DFT results

We ran r²SCAN+U on MnPd$_2$F$_6$ [Cmmm] and found that its density is 5.12 g/cm³ and its energy above competing phases is 20 meV/atom.
We ran r²SCANh on K$_3$Nb$_3$O$_6$(BO$_3$)$_2$ [P31m] and found that its formation energy is -2.8 eV per atom.
When copper indium telluride [I$\bar{4}$2d] is calculated with HSEsol, the theoretical least direct gap is 1.05 eV, the density is 6.12 g/cm³ and the energy above competing phases is -65 meV/atom. Experiment gives CuInTe2 (I-42d) a band gap of 0.95 eV and a density of 6.1 g/cm³ (chalcopyrite).
We ran r²SCAN+rVV10 on HfZr$_2$O$_5$Te [P$\bar{3}$m1] and found that its theoretical band gap is 0.1 eV.
We ran HSE06 on Sn2SeS [P21/m] and found that its theoretical least direct gap is 1.08 eV.
When MoPt$_2$Al$_7$ [P4mm] is calculated with r²SCAN, the density is 6.86 g/cm³, the energy above competing phases is 96 meV/atom, the cohesive energy is 4.84 eV/atom and the states at Fermi level is 0.35 per eV per atom.
We ran r²SCAN on Li$_8$Zn$_5$Pb$_3$ [P$\bar{4}$3m] and found that its volume is 17 Å³ per atom.
We ran r²SCAN+D4 on sulfur tetrachloride [P$\bar{1}$] and found that its lowest optical vibration at Γ is 27 cm⁻¹ and its highest vibration at Γ, with the longitudinal shift is 458 cm⁻¹.
We ran HSE06 on Tl$_2$HfF$_6$ [P$\bar{3}$m1] and found that its theoretical least direct gap is 6.21 eV.
We ran PBE on LaPt$_5$ [P6/mmm] and found that its density is 16.20 g/cm³, its energy above competing phases is -94 meV/atom, its cohesive energy is 6.08 eV/atom and its states at Fermi level is 0.72 per eV per atom.
When CsTlO$_2$ [Pbca] is calculated with r²SCAN+rVV10, the volume is 21 Å³ per atom.
When CaAl2Si2-type BaCd$_2$As$_2$ [P$\bar{3}$m1] is calculated with HSE06 with spin-orbit coupling, the theoretical band gap is 0.8 eV. When it is measured, the band gap is 0.73 eV (powder, photoluminescence).
We ran PBE on U$_3$Sb$_2$N$_2$ [I4/mmm] and found that its volume is 21 Å³ per atom.
We ran an optimally tuned hybrid (PBE-based, with a spin-orbit correction) on Rb$_2$Ba$_2$BiI$_3$ [R$\bar{3}$m] and found that its theoretical excess of the least direct gap over the band gap, by the optimally tuned hybrid is 0.00 eV.
We ran r²SCAN on InBS$_3$ [R$\bar{3}$c] and found that its density is 3.74 g/cm³, its energy above competing phases is 78 meV/atom and its cohesive energy is 4.04 eV/atom.
We ran r²SCAN+U+rVV10 on Be$_4$CrF$_{11}$ [Pmna] (remark: the magnetic order is undecided) and found that its largest atomic moment is 2.40 μB and its magnetisation is 0.13 T.
We ran LDA on U$_2$MoB$_6$ [Pbam] (compare: elements) and found that its volume in LDA is 10.34 Å³ per atom, its formation energy in LDA is -0.542 eV per atom and its largest moment on an atom in LDA is 0.00 μB.
When MnZnAs [P2$_1$/m] is calculated with r²SCAN, the volume is 16 Å³ per atom.
We ran r²SCAN on Rb$_2$K$_5$Br$_7$ [Immm] and found that its magnetic moment is 0.0 μB per atom.
When FeTiTaO$_6$ [P4$_2$nm] is calculated with PBE, the volume is 11 Å³ per atom.
When TiVRuGa [F$\bar{4}$3m] is calculated with r²SCAN, the magnetic moment is 0.6 μB per atom.
We ran r²SCAN on BeMnCrO$_4$ [Pnma] and found that its formation energy is -2.4 eV per atom.
We ran GW (G₀W₀@r²SCAN) on yttrium pentaphosphide [P2$_1$/m] and found that its theoretical band gap is 0.8 eV.
We ran r²SCAN on Sc$_3$NiGa$_3$Si$_2$ [P$\bar{6}$2m] and found that its theoretical band gap is 0.0 eV.
When Ba$_2$La$_2$Th$_2$O$_9$ [C2/m] is calculated with r²SCAN, the volume is 20 Å³ per atom.
When RbMnFeF$_6$ [F$\bar{4}$3m] is calculated with r²SCAN+U, the density is 3.83 g/cm³ and the energy above competing phases is -1 meV/atom.
We ran r²SCAN on Sr$_2$CaCr$_2$O$_5$ [Immm] and found that its formation energy is -2.6 eV per atom.
When Pd6Tl2B [Fm-3m] is calculated with r²SCAN, the magnetic moment is 0.0 μB per atom.
We ran PBE on Sc3In [Pm-3m] and found that its formation energy is -0.3 eV per atom.
We ran r²SCAN on Gd$_2$AlGe$_2$ [P4/mbm] and found that its volume is 22 Å³ per atom. In experiments on Gd2AlGe2 (C2/c), the volume is 21.62 Å³/atom (diffraction).
When PbNbS$_3$ [Pma2] is calculated with r²SCAN, the volume is 24 Å³ per atom.
We ran r²SCAN+U on Sr$_2$MnZrO$_6$ [Fm$\bar{3}$m] and found that its formation energy is -3.1 eV per atom.